| Crystal | Space group | System | experiment | Functional | Remark | Result |
|---|---|---|---|---|---|---|
| Ti₂Al intermetallic | - | film with its surfaces parallel to the (010) planes, slab thickness of about 9 Å | - | HSE | - | density of states within about 0.2 eV of the Fermi level 0.731 states/eV per atom |
| tetragonal cobalt platinum silicide Co₂PtSi₂ | P4/mbm, no. 127 | (100)-oriented surface, slab thickness = 16.5 Å | - | r2SCAN-L | - | calculated band gap 0.00 eV |
| monoclinic indium gallium antimonide In₅GaSb₆ | C2, no. 5 | (100)-oriented surface, slab thickness = 13.7 Å | - | r²SCAN | - | mean distance to the nearest neighbour 2.767 Å; distance between the film's outermost nuclei 12.15 Å; shortest distance between two atoms 2.670 Å |
| trigonal ZrNbCGe | P3̄m1, no. 164 | (112̄0)-oriented surface, slab thickness = 4.9 Å | - | GGA-PBEsol | - | surface energy 2.39 J/m2 |
| trigonal hafnium titanium phosphide Hf₃TiP₄ | P3m1, no. 156 | (112̄0)-oriented surface, slab thickness = 3.6 Å | - | r2SCAN+SOC | - | work function 4.65 eV |
| MgY5Sc4 | P4/mmm | - | - | PET-OMAD-S (machine-learned potential) | - | formation energy 0.03 eV/atom |
| Ta₃MnRu₂ intermetallic | - | film with its surfaces parallel to the (110) planes, ≈9 Å thick, Mn → Ti substitution at the outermost Mn sites | - | HSE | - | work function 4.43 eV |
| tetragonal copper oxide CuO | I4/m, no. 87 | - | CuO (tenorite, C2/c): formation enthalpy = -157.3 kJ/mol (298 K) | optPBE-vdW | doubtful: it includes the strain energy of another functional's geometry | formation energy -0.66 eV/atom |
| rhombohedral LiSbF₆ | R3̄, no. 148 | (101̄0)-oriented surface, slab thickness = 4.5 Å | - | PBEsol+D3(BJ) | - | ionization energy 7.52 eV |
| tetragonal BaSr₂GaO₄F | I4/mcm, no. 140 | substitutional phosphorus impurity at the oxygen site, 1 out of 16 | - | ωB97X | - | calculated gap between filled and empty levels 7.149 eV; net spin moment of the cell 1 μB; largest spin moment on one atom 0.332 μB |
| Ag3Cu2 | I4/mmm | Au substituting for Cu, 1 in 10 | - | GGA-PBEsol | doubtful | density of states within about 0.4 eV of the Fermi level 0.252 states/eV per atom |
| Ni2AuZn | - | (100) film, about 8 Å thick (on the ordered crystal's own axes) | - | r²SCAN | doubtful: the cells may be in different spin or electronic states, so their differences needn't come from the stated change | density of states within about 0.2 eV of the Fermi level 0.968 states/eV per atom |
| Na2Al2SSe3 | C2 | neutral Se vacancy (site 2 of 2), 48-atom cell, from the pure elements | - | vdW-DF-cx | doubtful: it includes the strain energy of another functional's geometry | formation energy 2.61 eV |
| rhombohedral Y₈Si₃Te₃Se | R3̄m, no. 166 | neutral missing tellurium atom, pure-element reservoirs, 30-atom supercell | - | optPBE-vdW | doubtful: it includes the strain energy of another functional's geometry | formation energy 3.84 eV |
| tetragonal YHfCu₄ intermetallic | P4/mmm, no. 123 | (101)-oriented surface, slab thickness = 9.3 Å | - | GGA-PBEsol | - | surface energy 1.91 J/m2 |
| Ti₃Mo₂Zn intermetallic | - | film with its surfaces parallel to the (101) planes, t_film ≈ 9 Å, surface ∥ parent {310}_cubic | - | HSE | - | calculated band gap 0.00 eV |
| orthorhombic YHfNi₂Al₄ intermetallic | Amm2, no. 38 | (010)-oriented surface, slab thickness = 6.1 Å | - | AM05 | - | work function 3.76 eV |
| tetragonal francium lithium mercury sulfide FrLiHgS₂ | I4̄m2, no. 119 | - | - | HSE | - | calculated widest gap near the Fermi level 2.066 eV; calculated gap between filled and empty levels 2.066 eV |
| monoclinic Ag₅Cu₃ intermetallic | C2/m, no. 12 | - | - | SevenNet-l3i5 (machine-learned potential) | - | bulk modulus 104 GPa |
| trigonal mercury zinc sulfide Hg₅ZnS₆ | P3m1, no. 156 | substitutional cadmium impurity at the mercury site (site 2 of 5), 1 out of 20 | - | r2SCAN+D3(BJ) | - | substitution energy -1.16 eV |
| TiPdNiSn | F-43m | (110) surface, 11.0 Å film | - | r2SCAN+rVV10 | - | work function 4.53 eV |
| hexagonal TiCu₃Al₂ intermetallic | P6₃/mmc, no. 194 | - | - | GGA-PBEsol | - | density of states within about 0.4 eV of the Fermi level 0.467 states/eV per atom |
| α-Mg₃N₂ | - | substitutional beryllium impurity at the magnesium site, 1 out of 24 | undoped Mg3N2 (anti-bixbyite, Ia-3): band gap = 2.8 eV | M08-SO | - | calculated widest gap near the Fermi level 5.178 eV; calculated gap between filled and empty levels 5.178 eV |
| tetragonal MgTiPt₆ intermetallic | P4/mmm, no. 123 | neutral platinum on the magnesium site, 32-atom supercell | - | r2SCAN+SOC | - | density of states within about 0.4 eV of the Fermi level 0.693 states/eV per atom |
| cubic MgScAu₂ intermetallic | Fm3̄m, no. 225 | (110)-oriented surface, slab thickness = 11.7 Å | - | PET-OMat-S (machine-learned potential) | - | surface energy 1.01 J/m2 |
| tetragonal Mg₂SnSiAs₄ | I4̄, no. 82 | (100)-oriented surface, slab thickness = 9.0 Å | - | LDA | - | calculated smallest direct gap 0.908 eV |
| RuCo6 | R-3 | (10-11) surface, 4.1 Å film | - | GAM | - | density of states within about 0.2 eV of the Fermi level 1.392 states/eV per atom; spin polarisation near the Fermi level -78.15 %; largest spin moment on one atom 2.027 μB |
| tetragonal strontium indium nitride SrInN | P4/nmm, no. 129 | (100)-oriented surface, slab thickness = 5.8 Å | - | r²SCAN | - | ionization energy 3.55 eV |
| rutile VO₂ | P4₂/mnm, no. 136 | substitutional molybdenum impurity at the vanadium site, 1 out of 8 | - | r²SCAN | - | density of states within about 0.4 eV of the Fermi level 0.370 states/eV per atom; spin polarisation near the Fermi level 97.07 %; net spin moment of the cell 9 μB; largest spin moment on one atom 1.224 μB |
| rhombohedral Cu₄Al₃ intermetallic | R3m, no. 160 | - | - | PET-OMat-S (machine-learned potential) | - | shear modulus (Hill average) 45.10 GPa; Young's modulus (Hill average) 119.5 GPa; elastic constant C11 159.7 GPa; elastic constant C12 90.07 GPa; elastic constant C13 77.17 GPa; elastic constant C33 218.4 GPa |
| In3AlP4 | I-42m | - | In3AlP4 (alloy, P63mc): band gap = 2.05 eV (nanostructure, 300 K, cathodoluminescence) | DD-r2SCANH | - | calculated widest gap near the Fermi level 2.221 eV; calculated gap between filled and empty levels 2.221 eV |
| CaMnF6 | Fm-3m | (001) surface, 8.1 Å film | - | PBEsol+U | - | net magnetic moment 0.38 μB/atom |